At the HSE06 level, L12 Ni3Sn (space group Pm-3m) shows a density of states N(E) averaged over approximately E_F ± 0.2 eV of 0.427 states/eV per atom and a Fermi-surface average of v_F of 2.246 10⁵ m/s.
At the SOGGA11 level, Pt5Mo (space group Cmmm, No. 65) shows a density of states N(E) averaged over approximately E_F ± 0.2 eV of 1.087 states/eV per atom.
At the r2SCAN level, AlFe2Zr2 (space group Immm, No. 71) (+3% [100] uniaxial strain, lateral dimensions fixed) shows a density of states N(E) averaged over approximately E_F ± 0.2 eV of 0.643 states/eV per atom, an energy relative to the unstrained structure of 9.505 meV per atom and a tension-positive uniaxial stress of 6.226 GPa.
According to optB86b-vdW, Mn3Mo (space group Immm) (-1.6% biaxial strain in the (001) plane) has a density of states N(E) averaged over approximately E_F ± 0.2 eV of 1.457 states/eV per atom, a Fermi-surface average of v_F of 2.367 10⁵ m/s, a spin polarization around the Fermi energy of 46.46 % and a highest spin magnetic moment among all atomic sites of 1.459 μB.
According to SOGGA, W2VC2N (space group Amm2, No. 38) has a density of states N(E) averaged over approximately E_F ± 0.2 eV of 0.137 states/eV per atom.
According to r²SCAN+SOC, IrRu3 (space group P63/mmc) (remark: doubtful) has a density of states N(E) averaged over approximately E_F ± 0.2 eV of 0.847 states/eV per atom.
At the SCAN level, TaN (space group P-62m) shows a density of states N(E) averaged over approximately E_F ± 0.2 eV of 0.090 states/eV per atom.
At the r2SCAN level, VRuO4 (space group Cmmm) (remark: doubtful: the cells may be in different spin or electronic states, so their differences needn't come from the stated change) shows a density of states N(E) averaged over approximately E_F ± 0.2 eV of 0.562 states/eV per atom.
According to SCAN+rVV10, MoTi3 (space group P4/nmm, No. 129) (remark: doubtful) has a density of states N(E) averaged over approximately E_F ± 0.2 eV of 1.746 states/eV per atom.
At the rev-vdW-DF2 level, Ti2ZrScP2 (space group I4mm, No. 107) shows a density of states N(E) averaged over approximately E_F ± 0.2 eV of 0.718 states/eV per atom.
At the TM level, NbVN2 (space group Pmm2, No. 25) shows a density of states N(E) averaged over approximately E_F ± 0.2 eV of 0.115 states/eV per atom.
According to PBEsol, ordered Hf0.5Ti1.5C (space group Pm, No. 6) has a density of states N(E) averaged over approximately E_F ± 0.2 eV of 0.603 states/eV per atom, a Voigt–Reuss–Hill shear modulus of 80.10 GPa, a Young's modulus E in the Hill approximation of 202.3 GPa, a Drude ħω_p (rms average over x, y and z) of 3.317 eV, a ρ × λ (directional average) of 14.54 10⁻¹⁶ Ω m² and a Poisson's ratio (Voigt–Reuss–Hill average) of 0.263.
At the HSE06 level, TiNbB4 (space group P6/mmm, No. 191) (lattice fixed to that of ZrTiB4) shows a density of states N(E) averaged over approximately E_F ± 0.2 eV of 0.227 states/eV per atom.
At the BLYP+SOC level, Mn3MgSe2Te2 (space group P3m1, No. 156) (external pressure of 8 GPa) shows a density of states N(E) averaged over approximately E_F ± 0.2 eV of 0.562 states/eV per atom, a highest spin magnetic moment among all atomic sites of 3.132 μB and a maximum absolute m_orb over all atomic sites of 0.040 μB.
At the HISS level, Sc6Mg2N (space group Fm-3m, No. 225) shows a density of states N(E) averaged over approximately E_F ± 0.2 eV of 0.576 states/eV per atom, a Voigt–Reuss–Hill shear modulus of 49.74 GPa, a Young's modulus E in the Hill approximation of 119.3 GPa, an elastic stiffness constant C11 of 107.7 GPa, an elastic stiffness constant C12 of 45.51 GPa and an elastic stiffness constant C44 of 68.18 GPa.
According to PBEsol, Hf3C2 (space group R3m, No. 160) has a density of states N(E) averaged over approximately E_F ± 0.2 eV of 0.618 states/eV per atom, a Drude ħω_p (rms average over x, y and z) of 2.783 eV, an ω_p (basal plane) of 3.080 eV, a Drude plasma frequency for light polarized along c of 2.065 eV, a ρ × λ (directional average) of 21.93 10⁻¹⁶ Ω m² and a ρλ perpendicular to the c-axis of 19.19 10⁻¹⁶ Ω m².
At the LDA level, AlB2-type CrB2 (biaxially strained by +2.25% in the (11-20) plane) shows a density of states N(E) averaged over approximately E_F ± 0.2 eV of 0.816 states/eV per atom, a Fermi-surface average of v_F of 2.743 10⁵ m/s, a spin polarization around the Fermi energy of 42.52 % and a highest spin magnetic moment among all atomic sites of 1.046 μB. As measured, CrB2 (P6/mmm) has an ordered moment of 0.5 μB (for Cr, in a cycloidal order, by neutron scattering, on a very thin sample).
At the LDA level, Al3RhRu2 (space group Cmmm, No. 65) (lattice fixed to that of Ru2NiAl3) shows a density of states N(E) averaged over approximately E_F ± 0.2 eV of 0.595 states/eV per atom.
At the r²SCAN+D4 level, rhombohedral Bi (space group R-3m, No. 166) (biaxially strained by -0.8% in the (11-20) plane) shows a density of states N(E) averaged over approximately E_F ± 0.2 eV of 0.075 states/eV per atom.
According to r2SCAN, IrCoF6 (space group R-3, No. 148) (external pressure of 3 GPa) has a density of states N(E) averaged over approximately E_F ± 0.2 eV of 0.512 states/eV per atom, a spin polarization around the Fermi energy of -95.64 % and a highest spin magnetic moment among all atomic sites of 2.839 μB.
According to HSE06, PdYP (space group P63/mmc, No. 194) (biaxially strained by +2% in the (0001) plane) (remark: doubtful: the k-mesh, or the interpolation on it, may be too coarse) has a density of states N(E) averaged over approximately E_F ± 0.2 eV of 0.260 states/eV per atom.
At the rMS-RPBEl level, BiBa3O (space group Pm-3m, No. 221) shows a density of states N(E) averaged over approximately E_F ± 0.2 eV of 0.542 states/eV per atom.
According to PBEsol, Rh2Zr (space group P63/mmc, No. 194) (lattice fixed to that of NbRh2) has a density of states N(E) averaged over approximately E_F ± 0.2 eV of 0.490 states/eV per atom, a Drude ħω_p (rms average over x, y and z) of 3.659 eV, an ω_p (basal plane) of 3.187 eV, a Drude plasma frequency for light polarized along c of 4.454 eV, a ρ × λ (directional average) of 16.18 10⁻¹⁶ Ω m² and a ρλ perpendicular to the c-axis of 23.85 10⁻¹⁶ Ω m².
At the LDA level, AgNi4Sc (space group F-43m, No. 216) shows a density of states N(E) averaged over approximately E_F ± 0.2 eV of 1.065 states/eV per atom.
At the LDA level, Al3Cu (space group C2/m, No. 12) shows a density of states N(E) averaged over approximately E_F ± 0.2 eV of 0.348 states/eV per atom and a Fermi-surface average of v_F of 11.09 10⁵ m/s.
According to r2SCAN, BaPdSnSi2 (space group I4mm) has a density of states N(E) averaged over approximately E_F ± 0.2 eV of 0.353 states/eV per atom, a Drude ħω_p (rms average over x, y and z) of 5.114 eV, an ω_p (basal plane) of 5.633 eV, a Drude plasma frequency for light polarized along c of 3.874 eV, a ρ × λ (directional average) of 16.18 10⁻¹⁶ Ω m² and a ρλ perpendicular to the c-axis of 13.73 10⁻¹⁶ Ω m².
According to LDA, ZnRh2Ta (space group I4/mmm, No. 139) has a density of states N(E) averaged over approximately E_F ± 0.2 eV of 0.315 states/eV per atom and a Fermi-surface average of v_F of 6.268 10⁵ m/s.
At the PBEsol level, GaFe5 (space group C2/m, No. 12) (+2.4% [010] uniaxial strain, lateral dimensions fixed) shows a density of states N(E) averaged over approximately E_F ± 0.2 eV of 0.616 states/eV per atom, a spin polarization around the Fermi energy of 8.18 %, a highest spin magnetic moment among all atomic sites of 2.321 μB, an energy relative to the unstrained structure of 6.681 meV per atom and a tension-positive uniaxial stress of 7.899 GPa.
According to HSE06+D3(BJ), ZrSc2N2 (space group R-3m, No. 166) has a density of states N(E) averaged over approximately E_F ± 0.2 eV of 0.376 states/eV per atom.
At the GAM level, SnAg4Pt (space group C2/m, No. 12) (remark: doubtful) shows a density of states N(E) averaged over approximately E_F ± 0.2 eV of 0.319 states/eV per atom.
At the LDA level, Ni2CuMgC (space group P4/mmm, No. 123) shows a density of states N(E) averaged over approximately E_F ± 0.2 eV of 0.496 states/eV per atom.
According to LDA, SnTaZrTe6 (space group P3m1, No. 156) has a density of states N(E) averaged over approximately E_F ± 0.2 eV of 0.563 states/eV per atom.